Crystal & Space group & System & measured & Theory & Result \\
\hline
KCuZrS$_3$ & Cmcm & - & - & HSE06 & net spin moment 0.0 Bohr magnetons per atom \\
La3GaO & Pm-3m & (110) surface & - & r2SCAN & surface energy 1.0 J/m2 \\
Ta$_3$W$_2$Ni$_4$ & I4/mmm & - & - & r2SCAN & formation energy -0.2 eV per atom \\
CsSc$_3$Te$_4$(10$\bar{1}$4) surface & R$\bar{3}$m & - & - & r2SCAN & work function 3.1 eV \\
gamma-GeSe & P63mc & - & GeSe (orthorhombic layered, Pnma): smallest direct gap 1.21 eV (300 K, photoreflectance) & HSE06 & theoretical smallest valence-to-conduction band separation at the same k-point 0.35 eV \\
FeCo$_2$Al$_4$ & I4/mmm & - & - & r2SCAN & transport spin polarisation P$_t$ (negative for minority spin) -47 %; smallest principal value of the plasma frequency tensor 2.81 eV; largest plasma energy ħω_p along any direction 3.19 eV; resistivity–mean free path product 25.6 10⁻¹⁶ Ω m²; product of bulk resistivity and mean free path along the most favourable axis 23.2 10⁻¹⁶ Ω m²; worst-axis ρλ product 32.5 10⁻¹⁶ Ω m² \\
SrCa$_2$SnTe$_4$ & I4/mmm & - & - & r2SCAN & formation energy -1.5 eV per atom \\
Hg$_4$Hf$_5$N$_4$ & R$\bar{3}$m & - & - & r2SCAN & formation energy -1.0 eV per atom \\